compound, symmetry, system, theory, remark, volume [Å³/atom], measured
cubic ordered Ba₀.₅Sr₀.₅HfO₃, "Fm3̄m, #225", -, r²SCAN, -, 14.1, -
monoclinic NiPdSi₂, "P2₁, #4", -, GGA-PBEsol, -, 12.6, -
cubic Ni₃ZnO₄, "Pm3̄n, #223", -, PET-OMat-S (machine-learned potential), -, 9.9, -
trigonal CdHgZnS₃, "P3m1, #156", +1% isotropic strain within the (0001) plane, PBE+D3(BJ), -, 23.6, -
rhombohedral PbTiO₃, "R32, #155", -, MACE-MPA-0 (machine-learned potential), -, 13.8, PbTiO3 (P4mm): volume 12.63 Å³/atom (diffraction)
NiSi, F-43m, at 12 GPa, GGA-PBE, -, 15.7, NiSi (Pnma) at ambient pressure: volume 12.15 Å³/atom (diffraction)
tetragonal MgAl₂HfO₆, "P4/mmm, #123", -, GGA-PBEsol, -, 9.4, -
monoclinic ordered Al₁.₅Ga₀.₅O₃, "Cm, #8", -3% isotropic strain within the (010) plane, GGA-PBEsol, -, 9.3, -
defect chalcopyrite CdIn₂Te₄, "I4̄, #82", under uniaxial strain of -0.8% in the [001] direction, SevenNet-l3i5 (machine-learned potential), -, 37.4, unstrained CdIn2Te4 (I-4): volume 34.10 Å³/atom (diffraction)
monoclinic NaCu₇O₄, "C2/m, #12", -, MACE-MPA-0 (machine-learned potential), -, 14.0, -
tetragonal LaTeCl, "P4/nmm, #129", under uniaxial strain of -2.4% in the [110] direction, r²SCAN, -, 28.4, -
monoclinic ordered PdTe₀.₅Se₀.₅S, "Pc, #7", under uniaxial strain of +2.4% in the [001] direction, GGA-PBEsol, doubtful: it relaxed to a cell whose proportions differ from the given one's by over 8%, 21.4, -
Ga2AlSb3, I-4m2, -, vdW-DF-cx, -, 29.7, -
rhombohedral ordered Mg₀.₄Zn₀.₆O, "R3m, #160", -, MACE-MPA-0 (machine-learned potential), -, 12.3, -
rhombohedral ordered In₀.₅GaAl₀.₅Se₃, "R3, #146", -, GGA-PBE, -, 23.2, -
tetragonal AuTlTe₂, "I4̄m2, #119", -2.25% isotropic strain within the (001) plane, PBEsol+D4, -, 27.1, -
Sb2Te3, R-3m, -, PET-OMAD-S+D3(BJ) (machine-learned potential), -, 29.6, volume 31.24 Å³/atom (diffraction)
Bi2Sb2Se3Te3, C2/m, -, PBE+D3(BJ), -, 30.5, -
cubic Sb, "Pm3̄m, #221", -, PET-MAD-S 1.6 (machine-learned potential), -, 29.3, volume 31.55 Å³/atom (diffraction)
orthorhombic MgZr₂O₅, "Cmcm, #63", +1.5% isotropic strain within the (001) plane, MACE-MPA-0 (machine-learned potential), -, 14.3, -
hcp Ta, P63/mmc, -, RPBE, -, 19.0, "Ta (P-421m): volume 18.44 Å³/atom (295 K, diffraction)"
monoclinic InGaO₃, "Cm, #8", +3.6% isotropic strain within the (001) plane, PET-OMat-S+D3(BJ) (machine-learned potential), -, 13.0, unstrained InGaO3 (P63/mmc): volume 11.42 Å³/atom (diffraction)
trigonal Sc₃InAl₂N₆, "P3m1, #156", -, PET-OMAD-S (machine-learned potential), -, 10.4, -
hexagonal GaS, "P6̄m2, #187", +3% isotropic strain within the (0001) plane, LDA, -, 21.5, unstrained GaS (P63/mmc): volume 21.57 Å³/atom (diffraction)
monoclinic ordered Sn₀.₅Si₂Ge₁.₅C, "Cm, #8", under uniaxial strain of +1% in the [001] direction, GGA-PBE, -, 17.5, -
fcc Al, -, -, SCAN, -, 16.1, volume 16.60 Å³/atom (diffraction)
rhombohedral LaSc₂RuO₆, "R3, #146", -, MACE-MPA-0+D3(BJ) (machine-learned potential), -, 12.6, -
hexagonal NbMoCo₆, "P6̄m2, #187", external pressure of 2.5 GPa, GGA-PBEsol, -, 11.2, -
monoclinic CaLa₂SnO₆, "P2₁/c, #14", -, MACE-MPA-0 (machine-learned potential), -, 14.6, -
tetragonal Mg₄Bi₂Se, "P4/mmm, #123", -, PET-OMat-S (machine-learned potential), -, 29.1, -
MoFeCo2P2, P-62m, -, SevenNet-0 (machine-learned potential), -, 11.6, -
HfMoZrTiO8, P2, -, LDA, -, 12.7, -